GeTe6Ti [C2/m]
functional: r2SCAN + SOC
remark: The undoped crystal's own electrons and holes change the coefficient by 10 μV/K or more up to 10¹⁹ per cm³ at 600 K and up to 10²⁰ at 900 K, and the second set's often at heavier doping and lower temperature too. Those values, of which some even have their sign reversed, hang on the gap, and on giving electrons and holes the same relaxation time. r2SCAN usually makes a gap too narrow. HSE06 gives these bands a gap of 0.48 eV
undoped Seebeck coefficient along the best-conducting direction at 600 K: 26 uV/K

rhombohedral LaAlO3 [R-3c], Al vacancy
functional: PBE0
ε(3−/0) − E_v: 1.48 eV

Cs2Pb3 [C2/c]
functional: r2SCAN shifted to the HSE06 gap
n_∞: 5.14

Cu2HgO4 [I41/amd]
functional: r2SCAN meta-GGA
electric field gradient V_zz at Hg: -20.4 ×10²¹ V/m²
asymmetry parameter of the electric field gradient at Hg: 0.00

β-HfMo2O8, niobium incorporated on the hafnium sublattice, at the defect's most favorable μ limit
functional: r2SCAN with HSE06 band edges
remark: further charges may be stable
ΔH_f (E_F = E_VBM + E_g/2): -0.13 eV

PuGa [Immm]
functional: r2SCAN meta-GGA
lowest plasmon energy: 13.15 eV

8H-CSi, neutral silicon vacancy, 2b site (1/3, 2/3, 0.75), Si-rich conditions
functional: r2SCAN meta-GGA
defect formation energy (no ionic relaxation): 8.36 eV
change in net magnetisation: 0.0 μB

Ba8I4PtS3 [R-3m]
functional: r2SCAN+rVV10
V/N: 37.7 Å³/atom

EuYbPd2Pb4 [Amm2]
functional: r2SCAN meta-GGA
DOS at E_F with SOC: 0.74 per eV per atom

O3SrZn2 [Immm]
functional: GW (G0W0 from r2SCAN)
calculated E_g (direct): 4.25 eV
calculated E_gap with SO coupling: 3.64 eV
calculated direct gap E_g,dir with spin-orbit coupling included: 4.24 eV

AlCoFe4 [P4/mmm]
functional: r2SCAN + SOC
local orbital moment on Al for spin quantisation along the c axis: -0.002 μB
local orbital moment on Al for spin quantisation along the a axis: -0.002 μB

N3NbSr2 [C2/c], sulfur incorporated on the nitrogen sublattice, Wyckoff position 8f (0.17, 0.34, 0.37)
functional: r2SCAN with HSE06 band edges
E_c − ε(0/+): 0.89 eV
E_c − ε(−/0): 0.46 eV

SZn [P3m1], free holes
functional: HSE06 + SOC
Seebeck coefficient at 900 K and a carrier concentration of 1e+18 cm⁻³: 720 uV/K
Seebeck coefficient at 900 K and a carrier concentration of 1e+19 cm⁻³: 522 uV/K
Seebeck coefficient at 900 K and a carrier concentration of 1e+20 cm⁻³: 327 uV/K
Seebeck coefficient at 900 K and a carrier concentration of 1e+21 cm⁻³: 150 uV/K

B2F2O3Sn [P31m], nitrogen incorporated on the oxygen sublattice, at the defect's most favorable μ limit
functional: r2SCAN+rVV10 with HSE06 band edges
remark: further charges may be stable
ΔH_f (E_F = E_VBM + E_g/2): 1.07 eV

GaIrRuSc [Pmmm], recoil-free γ-ray resonance absorption by iridium-193
functional: r2SCAN meta-GGA
quadrupole splitting ΔE_Q of Ir: 2.75 mm/s
electric field gradient V_zz at Ir: 15.4 ×10²¹ V/m²
asymmetry parameter of the electric field gradient at Ir: 1

CoIrTa [P63/mmc], recoil-free γ-ray resonance absorption by iridium-193
functional: r2SCAN meta-GGA
quadrupole splitting ΔE_Q of Ir: -2.03 mm/s
electric field gradient V_zz at Ir: -13.2 ×10²¹ V/m²
asymmetry parameter of the electric field gradient at Ir: 0.00

NS2V6 [C2/m]
functional: r2SCAN + SOC
magnetocrystalline anisotropy constant: 0.012 MJ/m³
MCA energy: 0.0019 meV per magnetic atom

Cu2S4SnTl2 [Ibam], geometry optimized with r2SCAN
functional: G0W0 and the Wannier-Mott model, for the lowest exciton, which may be dark or indirect
remark: estimated for the indirect exciton, with the direct one at 1.56 eV, and with the binding by the Wannier–Mott model
calculated optical (excitonic) gap: 1.15 eV
experimental value: band gap = 1.4 eV (powder)

IrMnNbNi [Pmmm]
functional: r2SCAN + SOC
local orbital moment on Mn for spin quantisation along the a axis: 0.039 μB
local orbital moment on Ir for spin quantisation along the a axis: -0.001 μB

CrMnRh2 [Cmmm]
functional: r2SCAN meta-GGA
ΔE_hull: 3 meV/atom

CoFeO12Ta4 [Cmmm]
functional: r2SCAN+U
Co rms displacement from equilibrium along a, ⟨u_a²⟩^(1/2), at 298 K: 0.078 Å
√⟨u_b²⟩ of Co at 298 K: 0.074 Å
rms vibrational amplitude of cobalt in the c direction at 298 K: 0.063 Å
Fe rms displacement from equilibrium along a, ⟨u_a²⟩^(1/2), at 298 K: 0.075 Å
√⟨u_b²⟩ of Fe at 298 K: 0.077 Å
rms vibrational amplitude of iron in the c direction at 298 K: 0.068 Å

Ac2LiO6Tc [P21/c]
functional: r2SCAN shifted to the HSE06 gap
589 nm refractive index: 1.27
direct-transition absorption coefficient α(589 nm): 5.7 per μm

calcite-type BFeO3 [R-3c]
functional: r2SCAN + SOC
local orbital moment on Fe for spin quantisation along the c axis: 0.016 μB
local orbital moment on Fe for spin quantisation along the a axis: 0.016 μB

IrLa2Pt3Sn4 [P-4m2]
functional: r2SCAN meta-GGA
Ir quadrupolar coupling constant C_Q (absolute value): 235 MHz
highest Ir NQR frequency: 117 MHz